DFT results

Crystal, Symmetry, System, measured, Functional, Remark, Result
triclinic YPSe4, No. 2, "nanosheet, 2 layers", -, r2SCAN+D3(BJ), -, ionisation energy 6.15 eV
La4Ag2As4SO, Cm, -, -, DFT (r2SCAN), doubtful: the cell and its end members may not have kept one structure, "E_mix (ref. La2AgAs2O and La2AgAs2S, both C2/m) 43.55 meV atom⁻¹"
orthorhombic Ca-Pt-In compound CaPt2In7, No. 69, "Zn-for-In substitution (12-fold site), 1 in 21", -, DFT (r2SCAN), -, substitution energy E_sub 0.51 eV
LiZr3, I4/mmm, -, -, vdW-DF2, -, density of states within about 0.4 eV of the Fermi energy 1.085 states/eV per atom
cubic cesium cadmium tin chloride (Cs2CdSnCl6), No. 225, "Br-for-Cl substitution, 1 in 18", -, DFT (LDA), -, calculated widest band gap in the vicinity of the Fermi level 1.511 eV; calculated HOMO-LUMO gap 1.511 eV
KNbO3, Pm, "Zr substituting for K, 1 in 6", -, DFT (r2SCAN), doubtful: it includes the strain energy of another functional's geometry, substitution energy E_sub 0.18 eV
CuSO4, P21/m, -, -, HISS, not the ground state, net magnetic moment μ 0.17 μ_B/atom
orthorhombic scandium molybdenum tungsten oxide (Sc4MoWO12), No. 38, -, -, DFT (LDA), -, calculated bandgap energy 3.15 eV
Pd13Si2, P-1, "(100) surface, 9.7 Å film", -, DFT (r2SCAN), -, density of states within about 0.2 eV of the Fermi energy 0.798 states/eV per atom
orthorhombic strontium zinc oxide (Sr2ZnO3), No. 71, "neutral O vacancy defect (next to 2 Zn), 30-atom cell", -, N12, -, calculated widest band gap in the vicinity of the Fermi level 0.695 eV; calculated HOMO-LUMO gap 0.166 eV
trigonal diiron silicide, No. 164, "Os-for-Fe substitution (next to 8 Fe), 1 in 24", -, DFT-PBEsol, -, substitution energy E_sub 1.82 eV
orthorhombic lithium thallium chloride (Li2TlCl3), No. 71, "(010) surface plane, 10.2 Å film", -, hybrid DFT (HSE06), -, calculated minimum direct band gap 5.095 eV
trigonal aluminum, No. 157, "In substitutional (site 1 of 4), 1 in 54", -, hybrid DFT (HSE06), doubtful, density of states within about 0.4 eV of the Fermi energy 0.404 states/eV per atom
rhombohedral Mg-Au-In compound Mg4Au3In, No. 166, "(10-10) surface plane, 5.4 Å film", -, DFT-PBEsol, "doubtful: the cells may differ in a second way, such as a distortion that only some of them made, so their differences needn't come from the stated change", density of states within about 0.2 eV of the Fermi energy 0.394 states/eV per atom
L12 Fe3Ge, -, -, "ordered moment = 2.2 μB (for Fe, magnetization and Mossbauer spectroscopy)", WC, -, density of states within about 0.4 eV of the Fermi energy 0.949 states/eV per atom; spin polarization near the Fermi level -46.82 %; maximum atom-resolved spin moment 2.218 μ_B
LiBaGaP2, C2/m, "(100) surface, 21.6 Å film", -, DFT (r2SCAN), -, calculated minimum direct band gap 0.752 eV
hexagonal Hf6Sb2As, No. 189, "(10-10) surface plane, 6.5 Å film", -, PET-OMat-S (machine-learned potential), -, γ_surf 1.35 J/m²
tetragonal Mg-Ti-Au compound Mg2TiAu3, No. 123, -, -, MACE-MPA-0 (machine-learned potential), -, volume 17.8 Å³/atom
cubic molybdenum copper telluride (MoCu3Te4), No. 215, "neutral Te vacancy defect, 32-atom cell", -, DFT-PBEsol, -, density of states within about 0.4 eV of the Fermi energy 0.622 states/eV per atom
LaPtGe3, I4mm, "(100) surface, 4.5 Å film", -, TM, doubtful: it includes the strain energy of another functional's geometry, γ_surf 1.06 J/m²
monoclinic Pb7SnS6Se2, No. 10, "neutral Pb vacancy defect (site 5 of 5), 32-atom cell", -, DFT-PBEsol, -, calculated HOMO-LUMO gap 0.000 eV
cubic Ta-Nb-In compound TaNb6In, No. 200, "neutral N in an interstitial position, 32-atom cell", -, DFT-PBEsol, -, density of states within about 0.4 eV of the Fermi energy 0.868 states/eV per atom
rhombohedral AlSiTe, No. 166, -, -, rVV10, -, volume 27.9 Å³/atom
rhombohedral titanium bismuth iron oxide (TiBi2FeO6), No. 146, "neutral Bi vacancy defect (site 1 of 2), 30-atom cell", -, hybrid DFT (HSE06), -, total spin magnetic moment of the cell 15 μ_B; maximum atom-resolved spin moment 4.152 μ_B